Cd3Zn5S8 (space group P3m1), +2% axial strain in the [1-100] direction by DFT-r2SCAN -> ΔE vs. the undeformed cell 1.818 meV/atom, uniaxial tensile stress (negative in compression) 1.406 GPa
Ta2Nb2V2C5N (space group Pm), +2% biaxial strain in the (001) plane by PET-OMat-S (machine-learned potential) -> mean atomic volume 11.5 Å^3/atom
Ga3Al3As5Sb (space group Cm), +2% (001) biaxial strain, out-of-plane dimension fixed by GFN1-xTB (tight binding) -> ΔE vs. the undeformed cell 8.018 meV/atom, mean in-plane normal stress in the tension-positive convention 2.583 GPa
MnCr2Te4 (space group C2/m) by DFT-PBEsol -> crystal density 7.043 g cm⁻³, mean nearest-neighbor separation 2.698 Å, a-axis lattice constant 13.48 Å, lattice parameter b 3.956 Å, unit-cell edge length c 6.870 Å, conventional unit cell angle β 120.5 deg
CoAg2Al (space group P3m1), pressure: 5 GPa by LDA (VWN) -> computed bandgap 0.00 eV
CdI2-type HfS2 by DFT (LDA) -> computed bandgap 0.68 eV; vs observed: band gap 1.7 eV
AgIn2 (space group R3m) by DFT-PBE -> ΔE_f 0.03 eV per atom
CdZnSe2 (space group R3m) by PBE+D4 -> isotropic shear modulus μ (Hill approximation) 19.13 GPa, Young's modulus (Voigt–Reuss–Hill average) 51.40 GPa, ΔE relative to P-4m2 10.88 meV/atom
CsTlTiCl6 (space group P3m1) by PET-MAD-S 1.6 (machine-learned potential) -> frequency of the lowest Γ-point optical mode (negative values denote imaginary frequencies) 28.19 1/cm
orthorhombic ZnGeN2 (space group Pna21), (001) in-plane biaxial strain of +3% by PBE+D3+U -> computed smallest valence-to-conduction band gap at the same k-point 1.883 eV; vs observed: ZnGeN2 (Pna21): band gap 3.4 eV (vapor-liquid-solid grown, photoluminescence)
AuGa3 (space group Pm-3n), pressure: 2.5 GPa by r²SCAN+SOC -> mean atomic volume 17.0 Å^3/atom
Ti3Cr3S (space group Cm), +1.6% biaxial strain in the (010) plane by PET-MAD-S 1.6 (machine-learned potential) -> ΔE vs. the undeformed cell 4.712 meV/atom, mean in-plane normal stress in the tension-positive convention 3.320 GPa